Computed values

AuAlI₄ (C2/m), at a pressure of 3 GPa by PBE+D3(BJ) (remark: doubtful) => computed E_g 0.83 eV
rutile germanium(IV) oxide (P4₂/mnm), under biaxial strain of +0.5% in the (001) plane by GW (G0W0@PBEsol) => computed E_g 3.60 eV; vs experiment: unstrained GeO2 (rutile, P42/mnm): band gap = 4.68 eV (10 K, optical absorption)
SrCaTi2O6 (Cmmm), +2% biaxial strain in the (001) plane by HSE03 => computed E_g 3.05 eV
BiSbIBr₅, ultrathin sheet, isotropic in-plane strain of +2.25% by HSE06@PBE => computed E_g 3.11 eV
rhodochrosite (MnCO3) (R-3c), +4.5% shear strain between [0001] and [11-20] by DFT (LDA) (remark: not the ground state) => computed E_g 1.90 eV
Au3Ge (Fm-3m), at 10 GPa by DFT (PBEsol) => computed E_g 0.00 eV
β-trisilicon tetranitride, under uniaxial strain of -2% in the [11̄00] direction by DFT (r2SCAN) => computed E_g 4.88 eV; vs experiment: unstrained Si3N4 (amorphous): band gap = 5.0 eV (approximate value)
CdF₂ (cadmium difluoride) (P6₂22) by PBE0@PBE => computed E_g 6.58 eV; vs experiment: CdF2 (Fm-3m): band gap = 8.0 eV (approximate value)
cubic strontium difluoride, at a pressure of 6 GPa by hybrid DFT (HSE06) => computed E_g 9.28 eV
NaAg2SbS4 (I-42m) by HSE06@PBE => computed E_g 1.65 eV
cubic strontium titanium trioxide (Pm3̄m) by DFT (PBEsol) => computed E_g 1.85 eV; vs experiment: band gap = 3.2 eV (powder, photoelectrochemical photocurrent spectrum)
NbOTe (Pmn2₁) by DFT (r2SCAN) => computed E_g 0.00 eV